First-principles data

- Ag2Ba2SeTeCl2 [P4mm, tetragonal]: r²SCAN ΔEf -1.69 eV atom⁻¹
- Ru5Ta [Cmmm, orthorhombic]: GGA-PBEsol Debye temperature from elastic constants 456.2 K
- InYAgNaI6 [R3, rhombohedral], biaxially strained by -1% in the (0001) plane: HSE cell length a 7.844 Å, c lattice constant 22.68 Å, mass per unit volume 4.519 g/cm3, mean NN distance 3.095 Å, shortest I–neighbor distance in the first coordination shell 3.032 Å, first-shell I bond distance (max.) 3.551 Å
- Ca3HgF8 [Pm-3m]: LDA directional harmonic mean hole mass ⟨1/mh*⟩⁻¹ 2.215 m₀, VRH shear modulus G 39.52 GPa, E_VRH 105.3 GPa, frequency of the highest optical mode at Γ in the computed cell 410.8 cm-1, alloy formation enthalpy from the Fm-3m parent compounds CaF2 and HgF2 -0.063 meV per atom, polycrystalline Poisson's ratio ν (Hill average) 0.333
- Rh3V2 [Immm, orthorhombic], external pressure of 8 GPa: GGA-PBEsol lowest optical phonon frequency at Γ (imaginary shown as negative) 99.07 cm-1
- SrGeP2 [I-42d, tetragonal]: GLLB-SC calculated E_gap 1.52 eV
- LaHSe2 [P21/m, monoclinic]: HSE calculated E_gap 2.91 eV
- MgZn3W4O16 [P2]: r²SCAN+D3(BJ)-ATM (remark: doubtful: it includes the strain energy of another functional's geometry) ΔEf -2.28 eV atom⁻¹
- InAl3P3Sb [Pmm2]: PET-MAD-S 1.6 (machine-learned potential) ΔEf -0.48 eV atom⁻¹
- ordered In0.5Ga0.5N [P3m1, trigonal]: HSE calculated E_gap 1.47 eV [experiment: In0.5Ga0.5N (alloy, wurtzite, P63mc): band gap = 1.75 eV (film, 295 K, optical absorption)]
- ordered In0.4Al0.6As0.4Sb0.6 [R3m, rhombohedral]: r²SCAN ΔEf -0.31 eV atom⁻¹
- In3Al2P5 [I-4m2], -2% biaxial strain in the (001) plane: r²SCAN εs 11.1
- GaIr2Ti [I4/mmm, tetragonal]: PET-OMat-S (machine-learned potential) (remark: without LO-TO splitting) highest optical phonon frequency at Γ 248 cm-1
- NiAs-type CuSn, biaxially strained by -1% in the (0001) plane: HSE calculated E_gap 0.00 eV
- HfTlCsF6 [P312, trigonal]: GGA-PBEsol (remark: without LO-TO splitting) highest optical phonon frequency at Γ 565 cm-1
- MgNaTeI [P3m1, trigonal]: GGA-PBEsol εs 7.8
- CdLiCs2F6 [I4/mmm, tetragonal]: HISS (remark: doubtful: it relaxed to a cell whose proportions differ from the given one's by over 8%) DOS within ~0.2 eV of EF 0.548 states/eV per atom
- CuCsTe [P-6m2, hexagonal]: LDA ΔEf -0.57 eV atom⁻¹
- AlRhCl6 [C2, monoclinic]: HSE06+D3 cell length a 5.948 Å, cell parameter along the b axis 10.30 Å, c lattice constant 6.227 Å, mass per unit volume 3.132 g/cm3, mean NN distance 2.318 Å, conventional unit-cell parameter β 107.8 degrees
- Li3AgCl4 [I-42m]: HISS lowest optical phonon frequency at Γ (imaginary shown as negative) 60.36 cm-1
- Ga6AsP3Sb2 [P1, triclinic]: GGA-PBEsol V/N 23.0 Å^3/atom
- TiSnO3 [P21/m, monoclinic], biaxially strained by +1.2% in the (010) plane: r²SCAN+rVV10 E_strained − E_unstrained 0.998 meV per atom, avg. in-plane stress (+ = tension) 0.899 GPa
- ZrHfPbCaO6 [Cm, monoclinic]: r²SCAN (remark: doubtful: the cell and its end members may not have kept one structure) alloy formation enthalpy from the Imm2 parent compounds CaPbHf2O6 and CaPbZr2O6 0.093 meV per atom
- SnV2 [I4/mmm, tetragonal]: PET-OMat-S (machine-learned potential) lowest optical phonon frequency at Γ (imaginary shown as negative) 174.7 cm-1
- Hg5Cu [P4/mmm]: r²SCAN ΔEf 0.11 eV atom⁻¹
- CoRh2Au [I-4m2]: SevenNet-l3i5 (machine-learned potential) V/N 14.4 Å^3/atom
- Ag2SnSe3 [Imm2]: r²SCAN cell length a 4.247 Å, cell parameter along the b axis 12.73 Å, c lattice constant 6.184 Å, mass per unit volume 5.676 g/cm3, mean NN distance 2.577 Å [experiment: Ag2SnSe3 (cubic): density = 7.05 g/cm³ (synthesized at 6.5 GPa and 1000 C, X-ray density)]
- Co2WTa3 [Fmm2, orthorhombic], biaxially strained by +0.75% in the (001) plane: GGA-PBEsol DOS within ~0.2 eV of EF 0.859 states/eV per atom, E_strained − E_unstrained 1.751 meV per atom, avg. in-plane stress (+ = tension) 2.575 GPa
- CuAuYMg [F-43m, cubic]: LAK ΔEf -0.46 eV atom⁻¹
- Zr3MgN [Pm-3m, cubic]: GGA-PBEsol B0 136 GPa
- TiTaPd2Si2 [Amm2]: GGA-PBEsol DOS within ~0.2 eV of EF 0.704 states/eV per atom, VRH shear modulus G 37.65 GPa, E_VRH 105.2 GPa, polycrystalline Poisson's ratio ν (Hill average) 0.397, polycrystalline longitudinal elastic wave velocity vl 4.878 km s⁻¹, polycrystalline shear wave velocity 2.017 km s⁻¹
- ordered BeHg0.5Zn0.5Te2 [Pmm2, orthorhombic]: GGA-PBEsol B0 53 GPa